With rVV10, we obtain for B2NAs [C2/m] (-2% biaxial strain in the (001) plane) a largest N–ligand distance in the first coordination shell of 1.519 Å and a (001) out-of-plane strain of 0.423 %.
With PET-MAD-S 1.6 (machine-learned potential), we obtain for AgGaSeTe [Cm] a V/N of 23.3 Å3/atom.
Calculations on LiNiO2 [P4/mmm] (+0.75% biaxial strain in the (110) plane) with GGA-PBE (remark: doubtful) yield an average in-plane stress (tensile positive) of 2.370 GPa.
Calculations on PtAuHg2Ge2 [R-3m] with GGA-PBE yield a heat of formation of -0.04 eV atom⁻¹.
Calculations on YIn2N3 [Immm] (on the lattice of YSc2N3) with GGA-PBEsol yield a G_H of 119.5 GPa, a VRH Young's modulus of 306.8 GPa, an isotropic Poisson ratio (VRH) of 0.283, a polycrystalline longitudinal elastic wave velocity v_l of 6.969 km s⁻¹ and a transverse wave speed c_T in a polycrystalline solid of 3.831 km s⁻¹.
With WC, we obtain for LaBi2FeO6 [R3] (at 20 GPa) a magnetic moment per atom of 0.50 μB/atom.
Calculations on VWC2 [Pmm2] (-4.5% biaxial strain in the (001) plane) with MACE-MPA-0 (machine-learned potential) yield a V/N of 9.3 Å3/atom.
Calculations on B2 RuSi (+3% biaxial strain in the (110) plane) with PW91 yield a V/N of 13.2 Å3/atom.
In experiments on BaSe (Fm-3m), the band gap is 3.6 eV. With GW (G0W0@PBE), we obtain for rocksalt BaSe [Fm-3m] a computed bandgap of 3.19 eV.
In experiments on BaTiO3 (R3m), the volume is 12.84 Å³/atom (diffraction). With SevenNet-l3i5 (machine-learned potential), we obtain for rhombohedral BaTiO3 a V/N of 13.6 Å3/atom.
Calculations on ordered Mg0.25Zn0.75O [P3m1] (-3% uniaxial strain along [0001]) with rigid-ion Morse (force field) yield a V/N of 11.6 Å3/atom.
With PET-OMat-S (machine-learned potential), we obtain for Ir2Ag3Cu11 [P3m1] a stiffness matrix element C44 of 37.69 GPa.
With LDA, we obtain for BaCaZr2O6 [I-42m] an effective mass of electrons of 0.94 m0.
With PET-OMAD-S+D3(BJ) (machine-learned potential), we obtain for Al2InGaO6 [R3] (+0.8% uniaxial strain along [11-20]) a V/N of 9.6 Å3/atom.
Calculations on NaCl-type ScBi (-0.5% uniaxial strain along [111]) with GGA-PBEsol yield a lowest optical phonon frequency at Γ (imaginary shown as negative) of 196.7 1/cm.
In experiments on In (I4/mmm), the density is 7.31 g/cm³ (face-centred tetragonal, 293 K). With GGA-PBEsol, we obtain for face-centered tetragonal In a density ρ of 7.468 g/cc and a mean nearest-neighbour (NN) spacing of 3.251 Å.